Computed values

When PdInSn₂ [P3̄m1, No. 164] is calculated with PET-OMat-S (machine-learned potential), the average volume per atom is 24.9 Å³/atom.
When MgGeSn2N4 [C2] is calculated with r2SCAN+rVV10, the average volume per atom is 14.5 Å³/atom.
We ran CHGNet 0.3.0+D3(BJ) (machine-learned potential) on germanium dioxide (GeO₂) [Pa3̄, No. 205] (at 12 GPa) and found that its average volume per atom is 8.5 Å³/atom. As measured, GeO2 (P42/mnm) at ambient pressure has a volume of 9.20 Å³/atom (diffraction).
When Y3ScCu4 [Im-3m] (-0.5% biaxial strain in the (111) plane) is calculated with DFT (PBEsol), the average volume per atom is 19.1 Å³/atom.
We ran DFT (PBE) on tetragonal BaTiO3 [P4mm] and found that its average volume per atom is 13.3 Å³/atom. In experiments on it, the volume is 12.86 Å³/atom (diffraction).
When TiWC [P3m1, No. 156] (at 2.5 GPa) is calculated with DFT (PBEsol), the average volume per atom is 12.2 Å³/atom.
When V2Mo2Ge3Si5 [Amm2] is calculated with DFT (r2SCAN), the average volume per atom is 13.7 Å³/atom.
We ran DFT (PBEsol) on Al₃As₂Sb [I4̄m2, No. 119] (remark: doubtful) and found that its average volume per atom is 24.9 Å³/atom.